Calculated properties

* MgRhSc2 in #123, constrained to the MgSc2Co lattice: DFT (PBEsol) bulk modulus 68 GPa
* monochlorogermane in #36: r²SCAN+D3(BJ) lowest optical phonon at the zone centre (negative if imaginary) 49.70 cm⁻¹
* Ba4PPt in #10: DFT (r2SCAN) lattice constant a 7.867 Å, lattice constant b 4.622 Å, lattice constant c 8.021 Å, density 4.415 g/cm³, mean distance to the nearest neighbour 3.131 Å, β of the conventional cell 90.70 °
* CuNiSiSr in #186: MACE-MPA-0 (machine-learned potential) elastic constant C44 15.20 GPa, Poisson's ratio (Hill average) 0.284, longitudinal speed of sound in a polycrystal 4.600 km/s, transverse speed of sound in a polycrystal 2.525 km/s, elastic Debye temperature 311.8 K
* CdCoOS in #129: hybrid DFT (HSE06) density of states within about 0.2 eV of the Fermi level 0.107 states/eV per atom, spin polarisation near the Fermi level 39.38 %, largest spin moment on one atom 2.601 μB
* CdS5Sr4 in #139: hybrid DFT (HSE06) calculated smallest direct gap 2.752 eV
* MgNa4Se6Si2 in #5: hybrid DFT (HSE06) (remark: doubtful) mean electron mass 0.45 electron masses
* ordered Mg0.2Hg0.8S in #156, uniaxial strain ε = -3% along [1-100]: DFT (r2SCAN) volume 25.2 Å³ per atom
* Hf2WSi2Ge in Cmmm: r²SCAN+SOC volume 16.5 Å³ per atom
* In3AlNAs3 in P3m1, -1.2% biaxial strain in the (0001) plane: TM volume 22.9 Å³ per atom
* CuAu-type copper thiogallate: GW (G0W0 from HSE06) calculated smallest direct gap 1.746 eV [experimental value: CuGaS2 (chalcopyrite, I-42d): band gap = 2.38 eV (298 K)]
* C2H8ClN5O in #2: B3PW91 calculated smallest direct gap 6.309 eV
* FeOPdTe in #59, spin-parallel state: DFT (PBEsol) lattice constant a 3.876 Å, lattice constant b 3.876 Å, lattice constant c 8.275 Å, density 8.169 g/cm³, mean distance to the nearest neighbour 2.328 Å
* ordered Ga0.5Al0.5Se in #187: HSE06+D3 bulk modulus 26 GPa
* ordered Cd0.5Zn0.5S in #38: DFT (r2SCAN) median energy of the optical transitions 5.480 eV
* InGaN2 in R3m, +1.2% shear strain between [11-20] and [1-100]: DFT (PBEsol) calculated smallest direct gap 0.159 eV [experimental value: In0.5Ga0.5N (alloy, wurtzite, P63mc): band gap = 1.75 eV (film, 295 K, optical absorption)]
* RbCd4P2As in R-3m: mBEEF energy of formation -0.27 eV per atom
* ordered Ge0.8Sn0.2S0.2Te0.8 in #166: DFT (PBEsol) energy of formation -0.14 eV per atom
* CuKS3U in #63, uniaxial strain ε = +1.5% along [001]: hybrid DFT (HSE06) largest spin moment on one atom 1.877 μB
* LaLuRb2Te4 in #10: DFT (PBEsol) (remark: doubtful) mean electron mass 0.45 electron masses
* Ru2NiAl2 in I4mm: DFT (PBEsol) density of states within about 0.2 eV of the Fermi level 1.094 states/eV per atom
* AsGaNi2O6 in #146, constrained to the SbNi2GaO6 lattice: vdW-DF-cx+U net moment 0.00 μB per atom
* ordered MnP0.25Sb0.625As0.125 in #8: mBEEF (remark: doubtful: it includes the strain energy of another functional's geometry) energy of formation -0.05 eV per atom
* C10H14O4Pt in P-1, at 6 GPa: DD-RSH-CAM calculated band gap 4.68 eV